Simulation summary

Al3PAs2 in Imm2 by PET-OMAD-S (machine-learned potential) → Θ_D (elastic) 399.0 K
hexagonal close-packed Os by DFT (r2SCAN) → Θ_D (elastic) 480.4 K [observed: Debye temperature = 500 K (hexagonal)]
TlCl in Cmcm by rev-vdW-DF2 → Θ_D (elastic) 107.5 K [observed: TlCl (CsCl type, Pm-3m): Debye temperature = 125.6 K (300 K, from elastic constants, Hill average from single-crystal constants)]
ordered InCl0.5Br0.5 in P4/mmm by WC → Θ_D (elastic) 156.0 K
wurtzite AlN in P63mc by DFT (PBEsol) → Θ_D (elastic) 917.2 K [observed: Debye temperature = 950 K]
InAs in Immm by DFT (r2SCAN) → Θ_D (elastic) 254.6 K [observed: InAs (sphalerite, F-43m): Debye temperature = 249 K (0 K)]
Sn5Si7 in Cm by PET-OMat-S (machine-learned potential) → Θ_D (elastic) 315.1 K
NbScS4 in I-4 by DFT (PBEsol) → Θ_D (elastic) 153.6 K
Ga6PAs2Sb3 in Pm by PET-OMat-S (machine-learned potential) → Θ_D (elastic) 281.3 K
W2SrBaO8 in I-4 by DFT (PBEsol) → Θ_D (elastic) 279.7 K
HfO2 in Pca21 by DFT (r2SCAN) → Θ_D (elastic) 500.2 K [observed: HfO2 (P21/c): Debye temperature = 484 K (polycrystal, from elastic constants, from sonic-resonance elastic moduli)]
Heusler Co2MnSi in Fm-3m by DFT (PBEsol) → Θ_D (elastic) 591.3 K [observed: Debye temperature = 520 K (calorimetric, low-temperature specific heat)]